When cubic Li2ZnO2 (F-43m, cubic) is calculated with r2SCAN, the computed bandgap is 2.64 eV.

When AuScF6 (P-1) is calculated with r2SCAN+rVV10, the computed bandgap is 2.74 eV.

We ran PBE on Li4CeTl3 (Im-3m) and found that its enthalpy of formation is -0.10 eV atom⁻¹.

We ran r2SCAN+rVV10 on tetragonal CaFeSi (P4/nmm, tetragonal) and found that its enthalpy of formation is -0.37 eV atom⁻¹.

When triclinic CsAlGe3O8 (P-1, triclinic) is calculated with r2SCAN, the enthalpy of formation is -2.14 eV atom⁻¹.

We ran PBEsol on orthorhombic V6As (Cmmm, orthorhombic) and found that its density is 6.81 g/cm³ and its DOS at EF is 1.27 per eV per atom.

We ran r2SCAN+U+rVV10 on monoclinic MoPoCl2 (Cm, monoclinic) and found that its enthalpy of formation is -0.77 eV atom⁻¹.

We ran r2SCAN on monoclinic Y2Cr4Al3C3 (C2/m, monoclinic) and found that its max. atomic moment is 1.53 μB, its saturation magnetisation μ_0M_s is 0.00 T, its magnitude of the spin polarization at the Fermi level is 0.0 % and its energy of the lowest non-ferromagnetic order relative to the ferromagnetic state is -39 meV per magnetic atom.

When tetragonal Ni2Au7Ga3 (P4/mmm, tetragonal) is calculated with r2SCAN, the compression modulus is 155 GPa.

We ran r2SCAN on monoclinic Li4Sn3O8 (C2/m, monoclinic) and found that its density is 5.17 g/cm³, its signed distance to the hull of all other phases (positive above) is 86 meV atom⁻¹ and its atomisation energy per atom is 4.52 eV atom⁻¹.

We ran PBE on monoclinic K3CoS3 (C2/m, monoclinic) and found that its net magnetization is 0.00 Bohr magnetons per atom.

We ran r2SCAN+U on VO (Cmcm) and found that its density is 5.55 g/cm³ and its signed distance to the hull of all other phases (positive above) is 19 meV atom⁻¹. Measurements on VO (Fm-3m) find a density of 5.758 g/cm³.

When monoclinic Sr2RhNbO6 (P21/m, monoclinic) is calculated with r2SCAN, the net magnetization is 0.00 Bohr magnetons per atom.

We ran r2SCAN on tetragonal Hf2RhIn8 (P4/mmm, tetragonal) and found that its enthalpy of formation is -0.23 eV atom⁻¹.

We ran r2SCAN on Tl2WO4 (Fd-3m) and found that its V/N is 19.2 Å^3/atom.

When hexagonal AcPtSb (P63/mmc, hexagonal) is calculated with HSE06, the computed bandgap is 0.00 eV.

When Li3Mg2ZnN3 (I-4m2) is calculated with r2SCAN, the net magnetization is 0.00 Bohr magnetons per atom.

We ran r2SCAN+U on V2(PO4)3 (C2) and found that its V/N is 12.7 Å^3/atom. In experiments on V2(PO4)3 (P21/c), the volume is 12.20 Å³/atom (diffraction).

We ran HSE06 on monoclinic KNaO (C2/m, monoclinic) and found that its computed bandgap is 3.27 eV.

When vacancy-ordered double perovskite rubidium hexachlorotitanate (Fm-3m, cubic) is calculated with r2SCAN+rVV10, the density is 3.01 g/cm³, the signed distance to the hull of all other phases (positive above) is -123 meV atom⁻¹ and the atomisation energy per atom is 3.80 eV atom⁻¹. Experiment gives it a density of 2.92 g/cm³ (298 K).

When BaNi2V2O8 (R-3) is calculated with r2SCAN+rVV10, the V/N is 12.3 Å^3/atom. Experiment gives it a volume of 12.58 Å³/atom (diffraction).

When NbNiB2 (Pnma) (no spin) is calculated with PBE, the enthalpy of formation is -0.33 eV atom⁻¹.

When tetragonal KAgSe (P4/nmm, tetragonal) is calculated with HSE06, the computed bandgap is 1.40 eV.

We ran r2SCAN on orthorhombic SrNi2P4 (Fddd, orthorhombic) and found that its V/N is 16.7 Å^3/atom.

When orthorhombic TaNbReB (Cmcm, orthorhombic) is calculated with r2SCAN, the density is 14.22 g/cm³, the atomisation energy per atom is 7.62 eV atom⁻¹ and the DOS at EF is 0.279 per eV per atom.

When Ba5Ti3O11 (Amm2) is calculated with r2SCAN, the enthalpy of formation is -3.31 eV atom⁻¹.

When Cs2NiFeO4 (C2) is calculated with r2SCAN+U, the enthalpy of formation is -1.47 eV atom⁻¹.

When cubic Na2PtIn (F-43m, cubic) is calculated with r2SCAN, the enthalpy of formation is -0.31 eV atom⁻¹.

We ran PBE on LaAlSi (I41md) and found that its V/N is 22.9 Å^3/atom.

We ran r2SCAN on monoclinic Pd2(OH)F3 (P21, monoclinic) and found that its enthalpy of formation is -1.18 eV atom⁻¹.

We ran PBE on monoclinic BaBeSe2 (C2/c, monoclinic) and found that its V/N is 25.9 Å^3/atom.

When orthorhombic SrYbSn (Pnma, orthorhombic) is calculated with PBE, the enthalpy of formation is -0.63 eV atom⁻¹.